DFT results

At the vdW-DF-cx level, rhombohedral InGa3BBi5 (R3m) (cell parameters taken from InGa3BSb5) shows a density of states within about 0.2 eV of the Fermi energy of 0.109 states/eV per atom.
At the HSE06 level, trigonal NbMoAlC (P-3m1) (remark: doubtful: it includes the strain energy of another functional's geometry) shows a formation energy per atom of -0.44 eV per atom.
According to rVV10, SrScAgTe3 (Cmcm) has a calculated Eg^dir of 0.458 eV.
At the BEEF-vdW level, CuAl2-type FeGe2 (under uniaxial strain of +3% in the [100] direction) shows a spin polarisation near the Fermi level of -2.42 % and a largest on-site spin moment of 1.502 μ_B. As measured, unstrained FeGe2 (I4/mcm) has an ordered moment of 1.2 μB (for Fe).
According to LAK, In4GaScN6 (P3) has a hole effective mass (harmonic mean over directions) of 0.549 m0.
At the PET-OMat-S (machine-learned potential) level, rhombohedral Co2Cu4Al (R3m) shows a G_Hill of 56.85 GPa, a Young's modulus (Voigt–Reuss–Hill average) of 150.4 GPa, an elastic tensor component C11 of 233.4 GPa, an elastic tensor component C12 of 104.0 GPa, an elastic tensor component C13 of 84.52 GPa and an elastic tensor component C33 of 263.8 GPa.
According to PET-OMat-S (machine-learned potential), hexagonal SrAg2Ga3 (P6/mmm) has a G_Hill of 24.35 GPa, a Young's modulus (Voigt–Reuss–Hill average) of 63.99 GPa, an elastic tensor component C11 of 80.42 GPa, an elastic tensor component C12 of 43.40 GPa, an elastic tensor component C13 of 38.11 GPa and an elastic tensor component C33 of 122.2 GPa.
According to PBEsol, tetragonal SiZr3O8 (P-4m2) has a formation energy per atom of -3.07 eV per atom.
According to WC, HfZrPtCo (F-43m) has a magnetic moment of 0.19 μB/atom.
At the HISS level, trigonal Ga2Al2As3Sb (P3m1) shows a volume per atom of 24.0 Å³/atom.
At the r2SCAN level, tetragonal Ta4BC (P4/mbm) shows a formation energy per atom of -0.40 eV per atom.
According to PET-MAD-S 1.6 (machine-learned potential), rhombohedral In3BP4 (R3m) has a frequency of the lowest Γ-point optical mode (negative values denote imaginary frequencies) of 43.98 cm-1.
According to r2SCAN+D3(BJ)-ATM, triclinic C16H4Cl4N4 (P-1) ((010)-plane biaxial strain: +1%, cell clamped out of plane) (remark: doubtful) has a hole effective mass (harmonic mean over directions) of 1.356 m0.
At the PBEsol level, triclinic Pt7Ni4 (P-1) (under biaxial strain of -2% in the (010) plane) shows a calculated band gap of 0.00 eV.
According to PET-MAD-S 1.6+D3(BJ) (machine-learned potential), monoclinic C12H12S4 (P21/c) (remark: without LO-TO splitting) has a maximum zone-center phonon frequency (no LO-TO splitting) of 3100 cm-1.
According to r2SCAN, monoclinic NiAl2S4 (C2/m) has a ΘD (elastic) of 459.8 K.